First-principles data

| crystal | space group | system | theory | remark | result | measured |
|---|---|---|---|---|---|---|
| lanthanum iron aluminum oxide (La2FeAlO6) | R-3 | +2.4% uniaxial strain parallel to [1-100] | GGA-PBEsol | doubtful | hole eff. mass (directional harmonic avg.) 2.195 m₀ | - |
| In1 S2 Sc1 Te1 | Imm2 | - | r²SCAN | - | volume per atom 32.5 Å³ per atom | - |
| GeSi2O6 | C2 | +1% biaxial strain in the (100) plane | AM05 | - | average electron effective mass 0.56 m₀ | - |
| C2 N2 Nb1 Ta3 | P3m1 | +1% uniaxial strain parallel to [0001] | GGA-PBE | - | mean density of states in a window of roughly ±0.2 eV centred on E_F 0.591 states/eV per atom; strain energy per atom 1.009 meV/atom; σ (uniaxial, tension positive) 2.286 GPa | - |
| 4H-silver | - | - | LDA | doubtful | mean Fermi velocity ⟨v_F⟩ 13.53 10⁵ m/s | - |
| platinum iridium silicide (Pt3Ir5Si4) | P3m1 | - | MACE-MPA-0 (machine-learned potential) | - | bulk modulus 193 GPa | - |
| NaZnCO3F | P-6m2 | at 2 GPa | GGA-PBE | doubtful | hole eff. mass (directional harmonic avg.) 2.381 m₀ | - |
| sphalerite zinc telluride | - | P = 4 GPa | GGA-PBE | - | a-axis lattice constant 6.024 Å; mass per unit volume 5.863 g/cc; mean NN distance 2.609 Å; minimum distance from Zn to its nearest neighbors 2.609 Å; maximum first-shell bond length around zinc 2.609 Å; volume change -7.387 % | ZnTe (cubic, F-43m) at ambient pressure: a = 6.1 Å, density 5.636 g/cm³ (single crystal, 298 K) |
| WHfO4 | Cmmm | - | PET-OMat-S (machine-learned potential) | doubtful: it relaxed to a cell whose proportions differ from the given one's by over 8% | volume per atom 12.6 Å³ per atom | - |
| Hg1 S3 Se2 Zn4 | R3m | - | PET-MAD-S 1.6+D3(BJ) (machine-learned potential) | without LO-TO splitting | highest phonon wavenumber at q = 0 (without LO–TO splitting) 336 cm⁻¹ | - |
| C1 Ge7 Si8 | C2 | - | AM05 | - | average electron effective mass 0.28 m₀ | - |
| Be2 Hg1 Se1 Te2 | Imm2 | - | PET-MAD-S 1.6+D3(BJ) (machine-learned potential) | - | volume per atom 24.2 Å³ per atom | - |
| GaSc2AlB2N6 | Cm | -2% uniaxial strain along [100] | PET-MAD-S 1.6 (machine-learned potential) | - | strain energy per atom 2.205 meV/atom; σ (uniaxial, tension positive) -3.294 GPa | - |
| NbW2CN2 | P3m1 | - | BLYP | doubtful: it includes the strain energy of another functional's geometry | ΔE_f -0.31 eV/atom | - |
| 4H-zinc sulfide | - | - | PET-OMAD-S (machine-learned potential) | - | frequency of the lowest Γ-point optical mode (negative values denote imaginary frequencies) 56.07 cm⁻¹ | - |
| rocksalt titanium carbide | Fm-3m | - | r²SCAN | doubtful | bulk modulus 262 GPa | bulk modulus 242 GPa (rock-salt) |
| Mn-Cu compound MnCu | R-3m | - | r²SCAN | doubtful | mean density of states in a window of roughly ±0.2 eV centred on E_F 1.018 states/eV per atom; mean Fermi velocity ⟨v_F⟩ 3.604 10⁵ m/s | - |
| Ga3 In3 N4 Sb2 | P3m1 | - | PET-OMat-S (machine-learned potential) | without LO-TO splitting | highest phonon wavenumber at q = 0 (without LO–TO splitting) 618 cm⁻¹ | - |
| cadmium titanium oxide (Cd2TiO4) | Pbam | - | GGA-PBEsol | - | average electron effective mass 0.26 m₀ | - |
| In8 S2 Se3 Te3 | Pm | ε_biax = +1% in the (001) plane | PBE+D3(BJ) | doubtful: the gap is so narrow that the bands may be crossed or inverted | calculated E_g^dir 0.017 eV | - |
| MoGa4 | Immm | - | WC | - | mean density of states in a window of roughly ±0.2 eV centred on E_F 0.342 states/eV per atom | - |
| KCdBi | P4/nmm | - | SevenNet-0 (machine-learned potential) | without LO-TO splitting | highest phonon wavenumber at q = 0 (without LO–TO splitting) 101 cm⁻¹ | - |
| magnesium mercury zinc sulfide (MgHg3Zn2S6) | P3m1 | - | GGA-PBE | - | ΔE_f -0.53 eV/atom | - |
| cubic cesium lead chloride | Pm-3m | - | GGA-PBE | - | a-axis lattice constant 5.731 Å; mass per unit volume 3.939 g/cc; mean NN distance 3.103 Å | a = 5.61 Å (cubic perovskite), density 4.168 g/cm³ (cubic perovskite, 323 K, X-ray density) |
| Sn4S7Se | P3m1 | - | PET-MAD-S 1.6+D3(BJ) (machine-learned potential) | without LO-TO splitting | highest phonon wavenumber at q = 0 (without LO–TO splitting) 368 cm⁻¹ | - |
| Ru-Co-Ni-Pt compound Ru2Co4NiPt | P2/m | ε_biax = +3% in the (010) plane | GGA-PBE | - | net magnetization 1.08 Bohr magnetons per atom | - |
| strontium lead titanium oxide (SrPbTi2O6) | I-42m | - | GGA-PBEsol | - | a-axis lattice constant 5.518 Å; c-axis lattice parameter 7.840 Å; mass per unit volume 6.770 g/cc; mean NN distance 2.097 Å; minimum distance from Sr to its nearest neighbors 2.651 Å; maximum first-shell bond length around strontium 2.884 Å | - |
| lithium metaarsenate | R-3c | +1.5% biaxial strain in (0001), no Poisson relaxation | GLLB-SC | - | average electron effective mass 0.57 m₀ | - |
| As1 Ga2 In1 N2 | P3m1 | - | GGA-PBEsol | - | calculated band-gap energy 0.00 eV | - |
| zirconium tantalum niobium nitride (ZrTaNbN3) | C2/c | -0.5% uniaxial strain parallel to [001] | GGA-PBE | - | a-axis lattice constant 5.562 Å; lattice constant b 9.399 Å; c-axis lattice parameter 5.427 Å; mass per unit volume 10.03 g/cc; mean NN distance 2.194 Å; minimum distance from Nb to its nearest neighbors 2.219 Å | - |
| fluorite PrO2 | - | P = 12 GPa | PBEsol+U | - | volume per atom 12.5 Å³ per atom | PrO2 (Fm-3m) at ambient pressure: volume 13.08 Å³/atom (diffraction) |
| hafnium tin sulfide (HfSn3S8) | - | 2D slab | GGA-PBEsol | - | average electron effective mass 0.33 m₀ | - |